Calculated properties

## BiSe [I4/mmm]
rev-vdW-DF2 results
D_calc: 7.88 g/cm^3
N(E_F): 0.209 per eV per atom
expt.: BiSe (nevskite, P-3m1): density = 8.31 g/cm³ (from X-ray cell)

## BaLaGa3O7 [Cmm2]
DFT-r2SCAN results
D_calc: 5.49 g/cm^3
decomposition energy (negative if stable): -7 meV/atom
atomisation energy per atom: 5.54 eV per atom

## YCoNiSi2 [I-4m2], (105) surface
DFT-PBEsol results
γ_surf: 1.94 J/m^2

## LuCl3 (lutetium(III) chloride) [R-3c]
r2SCAN0 results
average volume per atom: 26.9 Å³ per atom

## Ba2C3 [C2/m]
DFT-r2SCAN results
E_form: -0.10 eV per atom

## CuFe6Ga2Ge2Te6 [P-3m1]
DFT-r2SCAN results
remark: the magnetic order is undecided
max. atomic moment: 2.86 μB
J_s: 0.46 T
modulus of the electron spin polarization P(E_F): 23 %
E(lowest non-FM order) − E(FM): 0.0 meV per magnetic atom

## ordered Er5BiPtSn3.5Ge1.5O21 [C2/m]
DFT-r2SCAN results
E_form: -2.56 eV per atom

## TmTh2Pt2AgSn3 [Amm2]
r2SCAN+rVV10 results
D_calc: 11.86 g/cm^3
decomposition energy (negative if stable): 114 meV/atom
N(E_F): 0.42 per eV per atom

## TiNF (titanium nitride fluoride) [Pmn21], spin-unpolarized
DFT-r2SCAN results
E_form: -2.45 eV per atom

## Na2Li10Sn3Sb [P4/mmm]
DFT-r2SCAN results
transparency bandwidth above the lowest plasmon energy: 0.69 eV
hyperbolic bandwidth: 0.00 eV
chroma: 34
L*: 43
a*: -2
yellowness (b*): -34

## KMg2ScSe2S2 [P-3m1]
DFT-r2SCAN results
E_form: -1.72 eV per atom

## CsGaSi7Te12 [P1], temperature: 300
Boltzmann equation in PET-MAD, on a structure that the potential relaxed and DFT didn't results
relative coherence contribution to the lattice thermal conductivity at room temperature (BTE, machine-learned potential): 39.45 %
4ph share of the total scattering rate of heat-carrying phonons at room temperature (phonon BTE with an ML potential): 16.6 %
κ-weighted median phonon MFP (MLIP, BTE, 300 K): 4.1 nm
BTE-calculated a-axis lattice thermal conductivity κ_L at room temperature using a machine learning potential (MLP): 0.21 W/mK
lattice thermal conductivity along the b axis at room temperature from the Boltzmann transport equation with a machine-learning potential: 0.21 W/mK
lattice thermal conductivity along the c axis at room temperature (BTE, MLIP): 0.20 W/mK

## MgFeRhO4 [Imma]
r2SCAN+U results
E_form: -1.86 eV per atom

## Li3Zr3Rh3Sn2Si [Imm2]
r2SCAN+rVV10 results
elastic shear modulus: 76 GPa
Young's modulus: 194 GPa

## La2O2Te (lanthanum oxytelluride) [P-3m1], temperature: 300
Boltzmann equation in PET-MAD, on a structure that the potential relaxed and DFT didn't results
relative coherence contribution to the lattice thermal conductivity at room temperature (BTE, machine-learned potential): 2.00 %
4ph share of the total scattering rate of heat-carrying phonons at room temperature (phonon BTE with an ML potential): 7.0 %
κ-weighted median phonon MFP (MLIP, BTE, 300 K): 26.2 nm
BTE-calculated a-axis lattice thermal conductivity κ_L at room temperature using a machine learning potential (MLP): 6.70 W/mK
lattice thermal conductivity along the b axis at room temperature from the Boltzmann transport equation with a machine-learning potential: 6.70 W/mK
lattice thermal conductivity along the c axis at room temperature (BTE, MLIP): 8.51 W/mK

## LuCdF5 [R-3]
PBE0 results
calculated bandgap energy: 7.21 eV

## Na7LuSeS [R-3m]
DFT-r2SCAN results
bulk modulus B_0: 13 GPa

## La3Cu3Bi4 [I-43d], temperature: 900, bands: hse06, carriers: holes, doping: 19
r2SCAN's bands fitted to HSE06's (with spin-orbit coupling) results
input bandgap (HSE06+SOC): 0.26 eV

## wurtzite boron nitride(10-10) surface
DFT-r2SCAN results
γ_surf: 2.16 J/m^2

## Mg2PdH4 [C2/c]
r2SCAN with the gap of HSE06, with independent particles results
film k at 193 nm: 1.55
optical constant n of the film at a wavelength of 193 nm: 1.54

## HfNbONS2 [P21]
r2SCAN+rVV10 results
elastic shear modulus: 67 GPa
Young's modulus: 176 GPa

## Sm2Au9Al3(11-1) surface [C2/c]
DFT-r2SCAN results
γ_surf: 1.14 J/m^2

## beta-tungsten monoboride [Cmcm]
DFT-r2SCAN results
net spin moment: 0.00 Bohr magnetons per atom

## CaCoTi2O6 [P42/nmc]
r2SCAN+U results
remark: without LO-TO splitting
top zone-centre optical mode: 780 cm^-1

## La6TeO12 [R-3]
DFT-r2SCAN results
D_calc: 6.23 g/cm^3
decomposition energy (negative if stable): -34 meV/atom
atomisation energy per atom: 6.43 eV per atom

## Li2Ti3Pd2AuIn3 [I4mm]
HSEsol results
E_form: -0.45 eV per atom

## BaAgTiTaO6(211) surface [F-43m]
DFT-r2SCAN results
remark: may be polar
γ_surf: 1.97 J/m^2

## Li4Cu2Te3 [P-3m1]
Meep, on r2SCAN+D4 with the gap of HSE06 results
wire grid polarizer contrast ratio at 248 nm: 39.5 dB
wire-grid transmittance T at λ = 248 nm: 40 %

## PbBi2Se4 [R-3m], spin-unpolarized
r2SCAN+rVV10 results
D_calc: 7.70 g/cm^3
atomisation energy per atom: 3.22 eV per atom

## MgCN2 (magnesium cyanamide) [R-3m]
r2SCANh results
calculated bandgap energy: 5.07 eV

## B2 CuBe
revTPSS results
average volume per atom: 9.4 Å³ per atom
expt.: volume = 9.82 Å³/atom (diffraction)

## BaCu2GeTe4 [Cc], spin-unpolarized
r2SCAN+rVV10 results
calculated bandgap energy: 0.00 eV